Computed values

HSE12s gives Sr on the Cd site in chalcopyrite cadmium germanium arsenide (1/8 substitution) a calculated largest eigenvalue gap in the neighborhood of the Fermi level of 0.526 eV and a calculated occupied-unoccupied gap of 0.526 eV. In the lab, undoped CdGeAs2 (I-42d) shows a band gap of 0.53 eV.
HSE06 hybrid DFT predicts that Cr on the Ga site in alpha-silver gallium oxide (25% Cr-doped) has a calculated largest eigenvalue gap in the neighborhood of the Fermi level of 2.121 eV, a calculated occupied-unoccupied gap of 2.121 eV and a total spin magnetic moment of the cell of 3 μ_B. Measurements on undoped AgGaO2 (3-layer polytype, R-3m) find a band gap of 2.5 eV (powder, diffuse reflectance).
HSE06 hybrid DFT gives triclinic Ba2Ga4PSe7 (No. 1) (middle dopant pair) a calculated largest eigenvalue gap in the neighborhood of the Fermi level of 2.020 eV, a calculated occupied-unoccupied gap of 2.020 eV and a pair interaction energy (negative = attractive) of -1.194 eV.
HSE06 hybrid DFT predicts that H on the N site in rhombohedral Al6C3N2 (No. 166) (1/8 substitution) has a calculated largest eigenvalue gap in the neighborhood of the Fermi level of 1.184 eV and a calculated occupied-unoccupied gap of 1.184 eV.
HSE06 hybrid DFT gives Bi substituting for Te (site 3 of 6) in CdHg3Zn2Te6 (Pm) (1 in 12) a calculated largest eigenvalue gap in the neighborhood of the Fermi level of 0.207 eV and a calculated occupied-unoccupied gap of 0.000 eV.
N12-SX gives tetragonal Mg2HfO4 (No. 141) a calculated largest eigenvalue gap in the neighborhood of the Fermi level of 6.432 eV and a calculated occupied-unoccupied gap of 6.432 eV.
r2SCAN meta-GGA gives S on the Cl site in tetragonal Rb2ZrClBr5 (No. 107) (1/4 substitution) (remark: doubtful: the cell's symmetry or starting geometry may have kept it from a lower structure) a calculated largest eigenvalue gap in the neighborhood of the Fermi level of 2.475 eV and a calculated occupied-unoccupied gap of 0.000 eV.
HSE12s gives a neutral H interstitial in Sr3PbTe4 (Pmmm) (32-atom cell) a calculated largest eigenvalue gap in the neighborhood of the Fermi level of 1.148 eV, a calculated occupied-unoccupied gap of 1.148 eV, a total spin magnetic moment of the cell of 1 μ_B and a maximum local spin moment of 0.331 μ_B.
DFT (PBEsol) predicts that Co on the Si site in reidite (zirconium silicate) (1/4 substitution) has a calculated largest eigenvalue gap in the neighborhood of the Fermi level of 1.937 eV and a calculated occupied-unoccupied gap of 0.025 eV. As measured, undoped ZrSiO4 (body-centred tetragonal, I41/amd) has a band gap of 6.5 eV (approximate).
r2SCAN+rVV10 predicts that a neutral missing Pb atom in monoclinic Pb2CoTeO6 (No. 12) (30-atom supercell) (remark: doubtful) has a calculated largest eigenvalue gap in the neighborhood of the Fermi level of 0.205 eV.
HSEsol gives S substituting for Se (4-fold site) in RbAgSe3 (C2/c) (1 in 18) a calculated largest eigenvalue gap in the neighborhood of the Fermi level of 1.258 eV and a calculated occupied-unoccupied gap of 1.258 eV.
HSE06 hybrid DFT predicts that As on the Sb site in rhombohedral Sb2Se2Te (No. 166) (1/14 substitution) has a calculated largest eigenvalue gap in the neighborhood of the Fermi level of 0.952 eV and a calculated occupied-unoccupied gap of 0.952 eV.